Simulation summary

Na2ZnU2(C2O4)6·4H2O in P-1; r²SCAN+U; volume: 11.0 Å³/atom
CsRbPd2O4 in Amm2; r2SCAN; volume: 22.8 Å³/atom
La2BeSb4 in P-4m2; r²SCAN+rVV10; volume: 27.2 Å³/atom
Rb2YCu3F12 in C2; r2SCAN; volume: 15.6 Å³/atom
Y3VPd12 in P4/mmm; r2SCAN; volume: 16.5 Å³/atom
SrHfTeO6 in P-31c; r2SCAN; volume: 14.7 Å³/atom
LaRhPO in P4/nmm; r2SCAN; volume: 17.5 Å³/atom
Na3Pm2YSe6 in C2/m; r²SCAN+rVV10; volume: 26.0 Å³/atom
Zr6C3O2N in C2/m; r2SCAN; volume: 12.6 Å³/atom
MgCPH6Cl3 in P1; r²SCAN+rVV10; volume: 14.5 Å³/atom
Ca2PtZn in Amm2; r2SCAN; volume: 24.4 Å³/atom
Ag7Zn2Sn2 in Cm; r2SCAN; volume: 18.3 Å³/atom
LiSH in Ama2; r2SCAN; volume: 15.7 Å³/atom; vs lab value: volume 15.90 Å³/atom (diffraction)
Hf3Ag in Pm-3n; r2SCAN; volume: 20.5 Å³/atom
YPt5 in P6/mmm; r2SCAN; volume: 18.0 Å³/atom
Cu6Zn5Si in Cmmm; r2SCAN; volume: 12.4 Å³/atom
HfZr2N3 in Immm; r2SCAN; volume: 11.9 Å³/atom
ScRuPdZn in Pmmm; r2SCAN; volume: 15.0 Å³/atom
Ba3UVS6 in R-3c; r²SCAN+rVV10; volume: 25.7 Å³/atom
Er2Ni3B6 in Cmmm; r2SCAN; volume: 10.2 Å³/atom; vs lab value: volume 10.46 Å³/atom (diffraction)
Rb2Tl3PuO6 in C2/m; r2SCAN; volume: 20.4 Å³/atom
SmHP4O12 in P-1; r2SCAN; volume: 12.9 Å³/atom; vs lab value: volume 12.72 Å³/atom (diffraction)
Cs7SbH2Br2 in Imm2; r²SCAN+rVV10; volume: 46.6 Å³/atom
double perovskite La2CuIrO6 in P-1; r²SCAN+U; volume: 12.7 Å³/atom
CrPd6Sn in P4/mmm; r2SCAN; volume: 15.4 Å³/atom
CaNi2O4 in C2/c; r²SCAN+U; volume: 11.1 Å³/atom
YCo2RuGa4 in R-3m; r2SCAN; volume: 15.5 Å³/atom
Sc3Ru2Ir in P4/mmm; r2SCAN; volume: 16.3 Å³/atom
LiVCl3 in C2/m; r²SCAN+U; volume: 21.2 Å³/atom
CaAu9Bi2 in P63/mmc; r2SCAN; volume: 21.1 Å³/atom
Sr4Mg3Ga in P4/mmm; r2SCAN; volume: 34.7 Å³/atom
SrZnVF6 in P312; r²SCAN+U; volume: 14.5 Å³/atom